First-principles data

revTPSS predicts that NaOsO3 (Pnma) has a μ_spin(Os) of 0.83 Bohr magnetons. Experiment gives it an ordered moment of 1 μB (perovskite, for Os).